SnSiC [Cm] (lattice fixed to that of GeSiC) was studied in r2SCAN+SOC, where its density of states within about 0.2 eV of the Fermi energy equals 0.186 states/eV per atom.
Within PBEsol, Ru2Si3 [P-3m1] is found to have a c-axis resistivity–mean free path product of 10.73 10⁻¹⁶ Ω m².
Within mBEEF, Sr2TeBr2 [R-3m] (remark: doubtful: it includes the strain energy of another functional's geometry) is found to have a formation energy from the elements of -2.26 eV atom⁻¹.
Within HSE06, PbB2SO2F2 [Cm] is found to have a calculated electronic band gap of 4.01 eV.
Experimentally, unstrained AlCuSe2 (I-42d) has a volume of 21.54 Å³/atom (diffraction). chalcopyrite AlCuSe2 (under uniaxial strain of +2.25% in the [110] direction) was studied in LDA, where its V/N equals 21.0 Å³/atom.
AlInCu2S2Se2 [P1] was studied in TM, where its calculated electronic band gap equals 0.76 eV.
Sc4Ba3O9 [R-3] (biaxial ε_∥ = +1.5%, (11-20) plane) was studied in PET-MAD-S 1.6 (machine-learned potential), where its V/N equals 14.7 Å³/atom.
WY6O12 [R-3] (+2.4% strain along [0001], no Poisson relaxation) was studied in PET-MAD-S 1.6 (machine-learned potential) (remark: without LO-TO splitting), where its highest-frequency Γ mode without LO–TO splitting equals 768 1/cm.